Calculated properties

GaNi2Ti3 (No. 123)
functional: DFT-HSE06
remark: without LO-TO splitting
top optical phonon: 278 cm-1

ordered NaBr0.75I0.25 (No. 121)
functional: DFT-PBEsol
mean electronic relative permittivity: 2.451
long-wavelength refractive index (mean over directions): 1.565
birefringence (extraordinary less ordinary index): 0.000

AcLaTl2Se2S2 (P2/m)
functional: MACE-MPA-0 (machine-learned potential)
energy of formation: -1.49 eV/atom

A15 AlV3, +1.5% uniaxial strain along [110]
functional: mBEEF
remark: doubtful: the cell isn't fully relaxed
net moment: 0.42 μB/atom

ZnSe (No. 225), +3% biaxial strain in the (001) plane
functional: DFT-HSE06
lowest optical phonon at the zone centre (negative if imaginary): -91.51 cm⁻¹

Cu2TaW (No. 187)
functional: PET-OMAD-S (machine-learned potential)
lowest optical phonon at the zone centre (negative if imaginary): 58.85 cm⁻¹

CrInO2 (No. 166)
functional: DFT-PBEsol
remark: without LO-TO splitting
top optical phonon: 507 cm-1

WSe3 (No. 14)
functional: DFT-r2SCAN
density of states within about 0.4 eV of the Fermi level: 0.341 states/eV per atom

ordered RbKSe0.75S0.25 (No. 6)
functional: MACE-MPA-0 (machine-learned potential)
shear modulus (Hill average): 8.70 GPa
Young's modulus (Hill average): 22.23 GPa
highest zone-centre vibration of the computed cell: 170.2 cm⁻¹
energy of mixing from RbKS and RbKSe in the Pnma structure: 3.038 meV/atom
Poisson's ratio (Hill average): 0.278
longitudinal speed of sound in a polycrystal: 3.092 km/s

scheelite-type VLuO4 (No. 88)
functional: DFT-PBEsol
bulk modulus: 162 GPa
experimental value: VLuO4 (I41/amd): bulk modulus 147 GPa (powder, high-pressure X-ray diffraction in methanol-ethanol)

SnKF3 (No. 11)
functional: DFT-r2SCAN
mean electron mass: 0.81 m_e

AlSeH (No. 1)
functional: G0W0+BSE
binding energy of the lowest direct exciton: 0.635 eV
energy of the lowest bright exciton: 3.548 eV
refractive index at 589 nm with excitons: 2.345

TiNbO4 (Cmmm)
functional: DFT (LDA)
theoretical band gap: 0.00 eV

NbOsRh2 (C2/m)
functional: DFT-HSE06
volume: 14.4 Å³/atom

As4O5 (P21/m)
functional: HSE06+D3(BJ)
remark: doubtful
hole mass (harmonic mean over directions): 3.431 m_e

MgSrS2 (No. 123)
functional: PBEsol+SOC
energy of formation: -1.66 eV/atom